PBEsol on HSE06 bands + spin-orbit coupling predicts that w-BN (space group P63mc) has a mean mobility of electrons over crystal directions at 300 K of 2493 cm²/(V s), a 300 K electron mobility parallel to the basal plane of 2272 cm²/(V s), an electron mobility along the c axis at 300 K of 2935 cm²/(V s), a hole mobility μ$_h$ at 300 K (averaged over directions) of 486.7 cm²/(V s), a hole mobility perpendicular to the c axis at 300 K of 548.9 cm²/(V s) and an out-of-plane (c-axis) hole mobility at 300 K of 362.5 cm²/(V s). Experimentally, BN (F-43m) has an electron mobility of 825 cm²/(V s) (295 K, Hall mobility, Hall effect). Experimentally, BN (cubic, F-43m) has a hole mobility of 500 cm²/(V s) (5e+18 carriers per cm³, Hall mobility, p-type) and a hole mobility of 500 cm²/(V s) (300 K). Experimentally, BN (zincblende, F-43m) has an electron mobility of 200 cm²/(V s) (n-type, highest achieved, donor density 6e16 cm-3).